DFT results

Compound & Symmetry & Case & expt. & Theory & Calculated bandgap [eV] \\
\hline
CdI2-type MgI2 & - & - & - & GW (G0W0 from LDA) & 5.10 \\
2H-WTe2 & - & +1.5% uniaxial strain along [1-100], other dimensions held & WTe2 (1T' monolayer, Pmn21): band gap = 0.06 eV (monolayer, film, doped, ARPES) & DFT-PBEsol & 0.81 \\
CdNi3O4 & Pm-3m, no. 221 & +0.5% uniaxial strain along [111] & - & DFT-PBE & 0.00 \\
SnGeS2 & - & sheet & - & rev-vdW-DF2 & 1.01 \\
MgSiO3 & R32 & +2.4% uniaxial strain along [1-100] & unstrained MgSiO3 (enstatite, Pbca): band gap = 8.8 eV (300 K, normal-incidence specular reflectance) & PBE+D3(BJ) & 4.67 \\
Sr2AlTaO6 & P4/mmm, no. 123 & - & - & rev-vdW-DF2 & 1.16 \\
Ru2Nb3N5 & R-3m, no. 166 & at 3 GPa & - & DFT-PBE & 0.00 \\
C & - & two-dimensional (2D) nanosheet, -0.5% biaxial strain in its plane & - & DFT-HSE06 & 0.00 \\
HfSTe & - & two-dimensional (2D) nanosheet, on the lattice of MoSTe & - & DFT-PBEsol & 0.00 \\
Sr2BiNbO6 & P4/mmm, no. 123 & - & - & DFT-HSE06 & 0.00 \\
Mg3CdHgSSe4 & Pm, no. 6 & -1.2% biaxial strain in the (001) plane & - & DFT-PBEsol & 0.64 \\
Au3CuNi2Sn2 & Amm2 & -3.6% uniaxial strain along [100] & - & DFT-r2SCAN & 0.00 \\
ScBiSb2S6 & - & two-dimensional (2D) nanosheet & - & DFT-HSE06 & 1.71 \\
SnGeSi4N8 & Pm, no. 6 & +1.2% uniaxial strain along [100] & - & HSE06@PBE & 4.03 \\
BaPO3 & P21/c, no. 14 & +3% uniaxial strain along [100], other dimensions held & - & HSE06@PBE & 6.47 \\
Sn3Se4Te2 & C2/m & at 1.5 GPa & - & optB88-vdW & 0.00 \\